Computed values

ordered PbGe$_{0.5}$Sn$_{0.5}$ (Pmm2, no. 25) by SCAN -> calculated band gap 0.00 eV
Zn2STe (P-4m2) by r2SCAN-L -> E$_{form}$ -0.68 eV atom⁻¹
BeZnS$_{2}$ (Pmn2$_{1}$, no. 31) by PET-MAD-S 1.6 (machine-learned potential) (remark: without LO-TO splitting) -> highest phonon wavenumber at q = 0 (without LO–TO splitting) 588 cm-1
BaPtZnIn (R3m, no. 160), -0.75% [0001] uniaxial strain by r2SCAN+SOC -> atomic volume 26.5 Å^3/atom
Mo$_{2}$PtRh (Pmm2, no. 25) by LAK -> mean density of states in a window of roughly ±0.2 eV centred on E$_{F}$ 0.533 states/eV per atom, ⟨v$_{F}$⟩ 5.843 10⁵ m/s
CaMnF6 (R-3), +1% biaxial strain in the (0001) plane by HSE (remark: without LO-TO splitting) -> highest phonon wavenumber at q = 0 (without LO–TO splitting) 654 cm-1
WO3 (P4/nmm), +1.5% shear strain between [001] and [110] by GGA-PBEsol -> calculated band gap 0.57 eV [experiment: unstrained WO3 (P21/c): band gap = 2.75 eV (crystalline)]
Ag2AlGaSe2Te2 (C2) by GGA-PBEsol -> hole eff. mass (directional harmonic avg.) 0.181 m_e, G$_{Hill}$ 17.45 GPa, VRH Young's modulus 47.21 GPa, isotropic Poisson ratio (VRH) 0.352, polycrystalline P-wave velocity 3.701 km/s
Hf$_{3}$Mn$_{2}$Pd (P4/mmm, no. 123) by HSE -> mean density of states in a window of roughly ±0.2 eV centred on E$_{F}$ 0.185 states/eV per atom
AuGaSn (F$\bar{4}$3m, no. 216) by r²SCAN -> electron-phonon mass enhancement parameter λ 0.668, conduction-electron mean free path at 300 K 7.910 nm
Cu$_{2}$CdPbSe$_{2}$Te$_{2}$ (Fmm2, no. 42), at a pressure of 2 GPa by GGA-PBEsol -> minimum optical phonon frequency ω$_{min}$ at the Γ point (imaginary modes negative) 36.49 cm-1
DyTi$_{2}$Co$_{2}$ (I4/mmm, no. 139) by SevenNet-0 (machine-learned potential) (remark: doubtful: it relaxed to a cell whose proportions differ from the given one's by over 8%) -> elastic constant C$_{44}$ 36.65 GPa, isotropic Poisson ratio (VRH) 0.391, polycrystalline P-wave velocity 4.777 km/s, S-wave velocity of the polycrystalline material 2.023 km/s, Debye characteristic temperature from elastic data 266.1 K
AlScGa (P6$_{3}$/mmc, no. 194), in the MgScGa lattice by DFT-LDA -> mean density of states in a window of roughly ±0.2 eV centred on E$_{F}$ 0.652 states/eV per atom
ordered Ta$_{0.5}$Nb$_{1.5}$WZn (I4mm, no. 107) by GGA-PBEsol -> polycrystalline P-wave velocity 5.099 km/s, S-wave velocity of the polycrystalline material 2.699 km/s, Debye characteristic temperature from elastic data 355.6 K
MoMgZn$_{2}$ (P4/mmm, no. 123) by HSE12s -> calculated band gap 0.00 eV
Pb$_{2}$CdI$_{6}$ (P$\bar{3}$1m, no. 162), -1.5% (0001) biaxial strain by r2SCAN+D3(BJ) (remark: without LO-TO splitting) -> highest phonon wavenumber at q = 0 (without LO–TO splitting) 125 cm-1
Mg$_{6}$ZnAl (Pm$\bar{3}$, no. 200) by PET-OMAD-S (machine-learned potential) -> polycrystalline P-wave velocity 5.626 km/s, S-wave velocity of the polycrystalline material 3.302 km/s, Debye characteristic temperature from elastic data 399.6 K
Li$_{2}$H$_{4}$O$_{2}$BrI (Pmm2, no. 25), -0.5% [001] uniaxial strain by DFT-LDA -> minimum optical phonon frequency ω$_{min}$ at the Γ point (imaginary modes negative) 48.74 cm-1, average high-frequency dielectric constant 3.411, mean long-wavelength refractive index 1.847
ZrNbV$_{4}$ (F$\bar{4}$3m, no. 216), +1% [111] uniaxial strain by GGA-PBEsol -> minimum optical phonon frequency ω$_{min}$ at the Γ point (imaginary modes negative) 171.8 cm-1
ScRuNiAl (F$\bar{4}$3m, no. 216) by BLYP -> atomic volume 15.0 Å^3/atom
InAl2As2Sb (Pm) by DFT-LDA -> calculated minimum direct band gap 0.276 eV
iron monoboride (P$\bar{6}$m2, no. 187) by DFT-LDA -> atomic volume 7.8 Å^3/atom [experiment: FeB (Pnma): volume = 8.23 Å³/atom (300 K, diffraction)]
ZrTi$_{2}$Ni$_{3}$Si$_{3}$ (P3m1, no. 156), -1.5% (0001) biaxial strain by r²SCAN (remark: doubtful) -> average high-frequency dielectric constant 19.15, mean long-wavelength refractive index 4.377
TiSiTaC$_{3}$ (Imm2, no. 44) by HSE (remark: doubtful: it includes the strain energy of another functional's geometry) -> E$_{form}$ -0.24 eV atom⁻¹